Calculated properties

[HSE06] cubic Au3Cu [Pm-3m, no. 221], (110) in-plane biaxial strain of +2%: calculated band gap Eg = 0.0 eV [measured: unstrained Au3Cu (ordered L1_2, Pm-3m): band gap 0 eV (metallic, no gap)]
[r²SCAN+D3(BJ)-ATM] orthorhombic ordered In0.75Ga0.25P [Amm2, no. 38], keeping the In3GaAs4 lattice: calculated band gap Eg = 0.5 eV [measured: In0.75Ga0.25P (P63mc): band gap 1.6 eV (nanostructure, 10 K, photoluminescence assigned to band-to-band emission)]
[HSE06] orthorhombic rubidium iodate [Pmn2_1, no. 31], keeping the CsIO3 lattice: mean NN distance = 2.057 Å, mean distance d_avg of the 12 nearest atoms from the Rb site = 3.401 Å
[LDA] rhombohedral Na2Li2CaP2 [R-3m, no. 166]: calculated band gap Eg = 1.2 eV
[HSE06] YAg2Zn2 [I4/mmm], +2.4% biaxial strain in the (110) plane, other dimensions held: calculated band gap Eg = 0.0 eV
[r2SCAN] tetragonal MnCo2InGa2 [I4/mmm, no. 139] (remark: doubtful): density of states within about 0.4 eV of the Fermi energy = 0.602 states/eV per atom, spin polarisation near the Fermi level = 6.87 %, highest Γ-point phonon frequency of the simulation cell = 264.3 cm-1, maximum local spin moment = 3.720 μB, alloy formation enthalpy from the P4/mmm parent compounds MnCo2Ga3 and MnCo2In3 = 25.76 meV per atom
[TASK] monoclinic Ca3La3As2PS3 [Cm, no. 8]: harmonic mean of the directional hole effective masses = 0.766 m0
[PET-OMAD-S (machine-learned potential)] trigonal ordered Mg0.75Hg0.25O [P3m1, no. 156]: V/N = 13 Å^3/atom
[MACE-MPA-0 (machine-learned potential)] hexagonal AgCu6Ge [P-6m2, no. 187]: compression modulus = 120 GPa
[MACE-MPA-0 (machine-learned potential)] LuSbS [I4/mmm]: lowest optical-branch frequency at the BZ center (negative for an imaginary mode) = 39.29 cm-1
[HSE06] Heusler MnCo2Si, (001) in-plane biaxial strain of +0.5%: density of states within about 0.2 eV of the Fermi energy = 0.234 states/eV per atom, spin polarisation near the Fermi level = 48.67 %, maximum local spin moment = 3.486 μB, strain energy per atom = 0.613 meV per atom, half-trace of the in-plane stress tensor (compression negative) = 1.705 GPa [measured: unstrained MnCo2Si (Heusler, Fm-3m): ordered moment 3.57 μB (for Mn)]
[SOGGA] rhombohedral BaMgF2 [R-3m, no. 166]: compression modulus = 45 GPa
[HISS] tetragonal LaNiPdAs2 [I-4m2, no. 119]: lowest optical-branch frequency at the BZ center (negative for an imaginary mode) = 52.93 cm-1
[SevenNet-l3i5 (machine-learned potential)] rhombohedral Ag3Si2 [R-3m, no. 166]: GH = 11.80 GPa, VRH Young's modulus = 33.82 GPa, elastic modulus C11 = 95.74 GPa, elastic modulus C12 = 72.35 GPa, elastic modulus C13 = 73.09 GPa, elastic modulus C33 = 147.0 GPa
[PBEsol] tetragonal InB4P4Sb [I-4, no. 82]: V/N = 15 Å^3/atom
[r2SCAN] tetragonal SrMgAg5 [I-4m2, no. 119], +0.75% [001] uniaxial strain: density of states within about 0.2 eV of the Fermi energy = 0.370 states/eV per atom, strain energy per atom = 0.322 meV per atom, stress along the uniaxial loading direction (positive for tension) = 0.655 GPa
[PBEsol+SOC] cubic Ti2PdAg [Fm-3m, no. 225], keeping the Sc2PdAg lattice: net magnetization = 0.5 μB/atom
[mBEEF] tetragonal Zr2TiMoN4 [I4/mmm, no. 139]: density of states within about 0.2 eV of the Fermi energy = 0.593 states/eV per atom
[r2SCAN] trigonal Hf2V4CN5 [P3m1, no. 156]: ΔHf = -1.2 eV per atom
[HSE06] tetragonal BaMn2NAs [I4mm, no. 107] (remark: doubtful: it relaxed to a cell whose proportions differ from the given one's by over 8%): elastic modulus C11 = 94.81 GPa, elastic modulus C12 = -9.70 GPa, elastic modulus C13 = 6.21 GPa, elastic modulus C33 = 44.08 GPa, elastic modulus C44 = -18.32 GPa, maximum local spin moment = 4.178 μB
[HSE06] rhombohedral Ti2BTe [R-3m, no. 166]: calculated band gap Eg = 0.0 eV
[rSCAN] trigonal palladium ditelluride [P-3m1, no. 164], +1% [11-20] uniaxial strain: density of states within about 0.2 eV of the Fermi energy = 0.462 states/eV per atom, average vF = 6.481 10⁵ m/s
[SCAN+rVV10] cubic Sc2Hf2O7 [Fd-3m, no. 227]: V/N = 12 Å^3/atom
[r2SCAN] BaSrMgB2S6 [Cm]: electron effective mass = 0.79 m0
[r2SCAN] orthorhombic ordered Ge0.25Si0.75O2 [Pmmm, no. 47]: lattice constant a = 2.724 Å, lattice parameter b = 5.989 Å, lattice parameter c = 6.017 Å, density = 4.819 g/cm3, mean NN distance = 1.781 Å
[vdW-DF-cx] tetragonal Li5PS [P4/mmm, no. 123]: elastic-constant Debye temperature TD = 654.5 K
[PBEsol] tetragonal Mn2FeOsSi8 [I4/mmm, no. 139]: ΔHf = -0.4 eV per atom
[PBEsol] cubic Ba2SrMoO6 [Fm-3m, no. 225]: ΔHf = -2.7 eV per atom
[LDA] trigonal ordered Mg0.25Cd0.75Se0.25Te0.75 [P3m1, no. 156]: harmonic mean of the directional hole effective masses = 0.227 m0
[HSE12] trigonal SrLaAg2Ga2 [P-3m1, no. 164], +2.4% [11-20] uniaxial strain (remark: doubtful): strain energy per atom = 3.842 meV per atom
[PBEsol] trigonal SrCu2Se2 [P-3m1, no. 164]: electron effective mass = 0.08 m0
[PET-OMat-S (machine-learned potential)] tetragonal ordered Ta0.75Nb0.25Cr2 [P-4m2, no. 115]: GH = 70.89 GPa, VRH Young's modulus = 193.2 GPa, highest Γ-point phonon frequency of the simulation cell = 400.8 cm-1, alloy formation enthalpy from the Fd-3m parent compounds TaCr2 and NbCr2 = -0.858 meV per atom, polycrystalline Poisson's ratio ν (Hill average) = 0.363, polycrystalline longitudinal elastic wave velocity vl = 5.602 km/s